DFT results

Formula, Symmetry, Functional, V/N [Å³/atom], experiment
Ti₆AuIn, No. 200, r2SCAN, 17.2, -
ScTiCo₂, No. 225, r2SCAN, 14.3, -
BaNiH₃, No. 194, r2SCAN, 12.6, -
ThPt₃, No. 194, r2SCAN, 18.8, -
Fe₇Ti₃O₁₅, No. 9, r2SCAN+U, 10.4, -
Ba₆Ga₅N, No. 167, r2SCAN, 31.5, -
BaCr2As2, I4/mmm, r2SCAN, 22.6, -
strontium zinc oxide, No. 62, r2SCANh, 13.7, volume = 13.90 Å³/atom (diffraction)
Li₆Cu₉(PO₄)₈, No. 2, r2SCAN+U, 10.6, -
sodium sulfate-II, -, r2SCAN, 12.3, Na2SO4 (Cmcm): volume = 12.57 Å³/atom (diffraction)
Fe₉Ga, No. 123, r2SCAN, 11.9, -
YF3, Pm-3m, r2SCAN+rVV10, 20.5, YF3 (Pnma): volume = 11.95 Å³/atom (diffraction)